Simulation summary

Formula	Space group	System	expt.	Theory	Remark	Calculated energy gap [eV]
chalcopyrite zinc silicon diarsenide	-	-	band gap 1.7 eV	N12	-	1.10
Hf2TaWC4	C2/m	-	-	LAK	-	0.00
Fe2PdPt6	C2/m	-	-	HSE06	-	0.00
Ga2AlAs3	I-4m2	(001)-plane biaxial strain: -2.4%	-	HSE06@PBE	-	1.79
NbCoNiCu	Pmmm	-	-	r2SCAN	-	0.00
SbAuF6	R-3	-	-	HSE06	-	1.90
dititanium carbide	P-3m1	lattice parameters set to Zr2C values	-	HSE06	-	0.00
C6H6N2O2Te	P-1	(001)-plane biaxial strain: +2%	-	HSE06+D3(BJ)	-	3.02
Ga2BN3	Imm2	pressurized to 10 GPa	-	HSE06	-	4.26
HgCd2Te3	Imm2	-	-	HSE06	-	1.04
BrI	Cmcm	-3% biaxial strain in the (001) plane	-	rSCAN	-	1.47
ScInAl2N4	P3m1	uniaxial strain ε = -1% along [0001]	-	PBEsol	-	1.73
V2Mo2SeTe7	P3m1	-	-	LDA	-	0.00
Ta4Zr3W	P4/mmm	-	-	r2SCAN-L	-	0.00
Cu2HgSnS2Te2	Fmm2	-	-	HSE06	doubtful	0.31
Mg3Y2O6	R3m	-	-	PBEsol	-	2.16
Tl2HfCl4Br2	C2/m	-	-	HSE06	-	4.66
TaNb6	I4/mmm	(001)-plane biaxial strain: +2.4%	-	HSE06	-	0.00
Sc4AsSb2Bi	P2/m	pressurized to 1.5 GPa	-	HSE06	-	0.00
Nb5Mo4	P-3m1	-	-	HISS	-	0.00
TiRuPt2Si5	P3m1	-1.5% uniaxial strain along [0001]	-	PBEsol	-	0.00
Nb5MnRh4	P4/mmm	-	-	LDA	-	0.00
WTa2Al8	C2/m	-	-	r2SCAN+rVV10	-	0.00
Y4SbTe3S	Cm	-	-	HSE06	-	0.00
Hf2ZrSnS8	P2	-	-	GW (G₀W₀@PBEsol)	-	1.03
scheelite-type samarium(III) arsenate	-	(001)-plane biaxial strain: +0.8%	-	r2SCAN	-	1.11
MgIn2P2	P63/mmc	-	-	PBEsol+D3(BJ)	-	0.00
Fe5Co2Ni	R3m	-	-	PBEsol	-	0.00
Cu3In2	C2/m	-	-	PBEsol	-	0.00
W2MoCo	R-3m	-	-	HSE06	-	0.00
In7P6Sb	R3m	-	-	PBEsol	-	0.00
Ti2AuAl	I4/mmm	-	-	LAK	-	0.00